At the HSE06 level, LuO(OH) in Pmn21 shows a calculated band gap of 6.3 eV. At the r2SCAN level, a (310) slab of CuNb$_4$SiSb$_2$ in I4/mcm, #140 shows a surface energy of 1.3 J/m². According to r2SCAN, K3LuSi2O7 in P63/mmc has a volume of 15 Å³ per atom. Measurements on K3LuSi2O7 (P63/mmc) find a volume of 15.09 Å³/atom (diffraction). At the PBEsol level, HfO2: the (−111) surface of monoclinic HfO2 with 2 F, 2 N, 1 O and 1 H added, structure 5acadf shows an energy from the start of -9.06 eV.